When a sheet of Mo2S2SeTe is calculated with HSE06 hybrid DFT (remark: doubtful: it includes the strain energy of another functional's geometry), the formation energy is -0.7 eV/atom.
When FeIrNiV (Pmmm) is calculated with DFT-LDA (remark: doubtful: it includes the strain energy of another functional's geometry), the formation energy is -0.3 eV/atom.
When BaHgZn2 (R3m) is calculated with vdW-DF-cx, the formation energy is -0.3 eV/atom.
When C8Cr2Sr3 (R-3m) is calculated with r2SCAN meta-GGA, the formation energy is 0.5 eV/atom.
When CS2 (carbon disulphide) (P4_2/mnm) is calculated with HSE06+D3(BJ), the formation energy is 0.3 eV/atom.
When AgAuLa2Sn4 (Amm2) is calculated with WC (remark: doubtful: it includes the strain energy of another functional's geometry), the formation energy is -0.5 eV/atom.
We ran RPA@r²SCAN on ScSb (scandium antimonide) (Pm-3m) and found that its formation energy is -0.7 eV/atom. In experiments on ScSb (Fm-3m), the formation enthalpy is -224 kJ/mol (298 K, direct synthesis calorimetry).
When AgGaMgTe3 (Cm) is calculated with HSE06 hybrid DFT, the formation energy is -0.6 eV/atom.
When S4SnTi (I-4) is calculated with PET-MAD-S 1.6+D3(BJ) (machine-learned potential), the formation energy is -0.9 eV/atom.
When Ga4Mg3Pt2 (C2/m) is calculated with WC (remark: doubtful: it includes the strain energy of another functional's geometry), the formation energy is -0.6 eV/atom.
We ran vdW-DF-C09 on GeInTi2 (P4/mmm) (remark: doubtful: it includes the strain energy of another functional's geometry) and found that its formation energy is -0.3 eV/atom.
When Pb3MgS4 (Pmn21) is calculated with DFT (PBEsol), the formation energy is -0.7 eV/atom.
We ran SCAN on AlFePb (I4mm) and found that its formation energy is 0.3 eV/atom.
When InGa2Te3 (C2/m) is calculated with PBEsol+D3 (remark: doubtful: it includes the strain energy of another functional's geometry), the formation energy is -0.3 eV/atom.
We ran optPBE-vdW on Cd2S3Sn (P-3m1) and found that its formation energy is -0.6 eV/atom.
We ran AM05 on CdNb2Ti (P4_2/mmc) (remark: doubtful: it includes the strain energy of another functional's geometry) and found that its formation energy is 0.1 eV/atom.